Simulation summary

Crystal  Symmetry  Functional  Volume per atom [Å³ per atom]  experimental value
PtPbF₆  No. 148  PBE  14.2  -
Cs₂O  No. 227  r2SCAN+rVV10  32.2  Cs2O (R-3m): volume 33.10 Å³/atom (diffraction)
TiAg₃CsO₄  No. 215  r2SCAN+rVV10  20.2  -
SiS₂  No. 205  rev-vdW-DF2  15.8  SiS2 (I-42d): volume 21.34 Å³/atom (diffraction)
Bi₂AuBa₂  No. 72  r2SCAN  39.0  -
pyrite-type OsSe₂  -  HSE06+D3  16.9  volume 17.52 Å³/atom (diffraction)
NbFeI₆  No. 162  r2SCAN+U+rVV10  36.4  -
Bi₂CuLa  No. 129  r2SCAN  26.9  -
NaVO3  Pnma  r2SCAN  14.6  volume 13.85 Å³/atom (diffraction)
TlPdLi₂  No. 139  r2SCAN  16.2  -
TaLu₂C₂  No. 166  r2SCAN+rVV10  15.7  -
SnLaLiP₂  No. 11  r2SCAN  25.7  -